{"formula": "FrNaO₈Rb₂Ru₂", "sg": "P3̄m1", "xc": "r2SCAN", "density [g/cm³]": 4.69, "energy above competing phases [meV/atom]": 0}
{"formula": "BaLaS₄Ti", "sg": "P4/nmm", "xc": "HSE06", "calculated least direct gap [eV]": 1.41, "density [g/cm³]": 4.19, "energy above competing phases [meV/atom]": 44}
{"formula": "BiCrFe₂O₆", "sg": "R3", "xc": "r2SCAN+U", "net moment [μB per atom]": 0.30}
{"formula": "AlN", "sg": "Pa3̄", "xc": "r2SCAN", "energy of formation [eV per atom]": -1.17, "expt.": "AlN (P63mc): formation enthalpy -311.1 kJ/mol (high-temperature oxide melt drop solution calorimetry)"}
{"formula": "InSn2Te", "sg": "P-3m1", "xc": "r2SCAN", "bulk modulus [GPa]": 23}
{"formula": "AlGa₂SbTe₆", "sg": "P1̄", "xc": "r2SCAN+rVV10", "calculated band gap [eV]": 0.23}
{"formula": "GeOsRe₃Tc₅", "sg": "Amm2", "xc": "r2SCAN", "energy of formation [eV per atom]": -0.04}
{"formula": "Mn₂NiO₄", "sg": "P2/m", "xc": "r2SCAN+U", "largest atomic moment [μB]": 4.22, "magnetisation [T]": 0.92, "lead of parallel spins over the best other order [meV per magnetic atom]": -59, "expt.": "Mn2NiO4 (phase not stated): saturation moment per atom 0.05 μB (4.2 K, cation distribution parameter y = 0.74)"}
{"formula": "MnCo3", "sg": "P63/mmc", "case": "(0001) surface", "xc": "r2SCAN", "work function [eV]": 4.48}
{"formula": "TaNb2N5", "sg": "C2/m", "xc": "r2SCANh", "energy of formation [eV per atom]": -1.07}
{"formula": "O₆Sc₂Sr₃", "sg": "Cmcm", "xc": "HSE06", "calculated band gap [eV]": 4.04}
{"formula": "NbNi₂Zr₃", "sg": "Fd3̄m", "case": "(111) facet, spin polarisation off", "xc": "r2SCAN", "surface energy [J/m²]": 2.03}
{"formula": "CoInPdSc", "sg": "P4/nmm", "case": "(100) facet", "xc": "r2SCAN+rVV10", "surface energy [J/m²]": 1.76}
{"formula": "Au₂BaGeS₄", "sg": "C222₁", "xc": "r2SCAN", "energy of formation [eV per atom]": -0.89}
{"formula": "CeSe₃V", "sg": "Cmcm", "xc": "r2SCAN", "density [g/cm³]": 6.22, "cohesive energy [eV/atom]": 4.84, "states at Fermi level [per eV per atom]": 0.673}
{"formula": "CuF₆Sr", "sg": "P1̄", "xc": "r2SCAN", "energy of formation [eV per atom]": -2.43}
{"formula": "Gd₂La₆O₁₁", "sg": "Pm", "case": "(102) facet", "xc": "r2SCAN", "remark": "may be polar", "surface energy [J/m²]": 0.84}
{"formula": "AgCo₂InTe₆", "sg": "P2₁/c", "xc": "r2SCAN+rVV10", "energy of formation [eV per atom]": -0.17}
{"formula": "La₃O₆Ti", "sg": "P1̄", "xc": "r2SCAN+U", "density [g/cm³]": 6.43, "energy above competing phases [meV/atom]": 58}
{"formula": "GdIn₂O₄", "sg": "P3̄m1", "xc": "r2SCAN", "volume [Å³ per atom]": 14.9}
{"formula": "Co₃GeNi₄", "sg": "R3̄m", "xc": "r2SCAN", "energy of formation [eV per atom]": -0.02}
{"formula": "Mg4HfN4", "sg": "Pbcn", "case": "no spin", "xc": "r2SCAN", "energy of formation [eV per atom]": -1.00}
{"formula": "cubic antiperovskite AlLa₃N", "xc": "r2SCAN", "density [g/cm³]": 5.73, "cohesive energy [eV/atom]": 4.92, "states at Fermi level [per eV per atom]": 0.459}
{"formula": "PtTe₄Ti₂", "sg": "R3̄m", "xc": "r2SCAN+rVV10", "volume [Å³ per atom]": 25.7}
{"formula": "P₂Sr₂Ta", "sg": "P4₂/mnm", "xc": "r2SCAN", "density [g/cm³]": 5.14, "energy above competing phases [meV/atom]": 249, "cohesive energy [eV/atom]": 4.55, "states at Fermi level [per eV per atom]": 0.29}
{"formula": "MnTe₂Ti", "sg": "P3̄m1", "xc": "r2SCAN+rVV10", "energy of formation [eV per atom]": -0.67}
{"formula": "BrNSi", "sg": "Pca2₁", "case": "carriers: electrons", "xc": "HSE06", "electron mass in HSE06, in the lightest direction [mₑ]": 0.30, "electron mass in HSE06, in the heaviest direction [mₑ]": 0.55, "density-of-states mass of the electrons in HSE06 [mₑ]": 0.44, "assured density-of-states mass of the electrons in HSE06 [mₑ]": 0.44, "complexity factor of the electrons in HSE06": 1, "assured complexity factor of the electrons in HSE06": 1}
{"formula": "SrNb2", "sg": "Cmcm", "xc": "r2SCAN", "largest atomic moment [μB]": 0.31, "magnetisation [T]": 0.00, "size of the spin polarisation at Fermi level [%]": 6}
{"formula": "CoN₄TaZn₃", "sg": "P4̄2m", "xc": "r2SCAN", "largest atomic moment [μB]": 1.58, "magnetisation [T]": 0.00, "lead of parallel spins over the best other order [meV per magnetic atom]": -10}
{"formula": "AsCdK", "sg": "Pnma", "xc": "r2SCAN", "energy of formation [eV per atom]": -0.54}
{"formula": "GeIn₂NiO₆", "sg": "R3", "xc": "r2SCAN+U", "density [g/cm³]": 6.87, "energy above competing phases [meV/atom]": 66}
{"formula": "H₇LaMg₂", "sg": "P4₁2₁2", "xc": "r2SCAN", "bulk modulus [GPa]": 67}